Simulation summary

compound & symmetry & case & lab value & method & remark & result \\
\hline
monoclinic NiWO$_{4}$ & - & - & volume 10.65 Å³/atom (diffraction) & LDA & - & cell volume per atom 10.0 Å³/atom \\
ZrO2 & P42/nmc & (100) surface, 5.4 Å film & - & GGA-PBEsol & - & average nearest-neighbour interatomic distance 2.056 angstrom; geometric slab thickness excluding atomic radii 3.809 angstrom; min. internuclear distance 2.031 angstrom \\
Ca3Zn6As3Bi2P & P31m & - & - & optB88-vdW & - & electronic density of states near the Fermi level (within about 0.4 eV) 0.038 states/eV per atom \\
LaNi$_{2}$P$_{2}$(100) surface & I4/mmm, no. 139 & 5.9 Å thick & - & LDA & - & electronic density of states near the Fermi level (within about 0.2 eV) 0.826 states/eV per atom \\
BiGaCS & R3m & sheet, 1 layer & - & PBE+D4 & doubtful & ionisation energy 6.24 eV \\
wurtzite MgO(10-10) surface & P6$_{3}$mc, no. 186 & 14.3 Å thick & MgO (Fm-3m): electron affinity 1 eV & LDA & - & electron affinity χ 2.89 eV \\
HgCd2S2Se & P3m1 & (11-20) surface, 8.4 Å film & - & PBE+D3(BJ) & - & ionisation energy 5.68 eV \\
orthorhombic PdSi(010) surface & - & 13.8 Å thick & - & r²SCAN & - & electronic density of states near the Fermi level (within about 0.2 eV) 0.329 states/eV per atom \\
PtSb$_{2}$(11-20) surface & P-3m1, no. 164 & 3.9 Å thick & - & PET-MAD-S 1.6 (machine-learned potential) & - & specific surface energy 0.68 J m⁻² \\
In$_{3}$Ga$_{2}$N$_{5}$ & Cm, no. 8 & - & - & PBE0@PBE & - & theoretical E$_{gap}$ 1.71 eV \\
2H-WSSe & P63mc & sheet, 1 layer & - & PBE+D3(BJ) & - & cleavage energy 0.59 J m⁻² \\
W$_{2}$MoTe$_{2}$SSe$_{3}$ & - & sheet & - & GGA-PBE & doubtful & ionisation energy 4.95 eV \\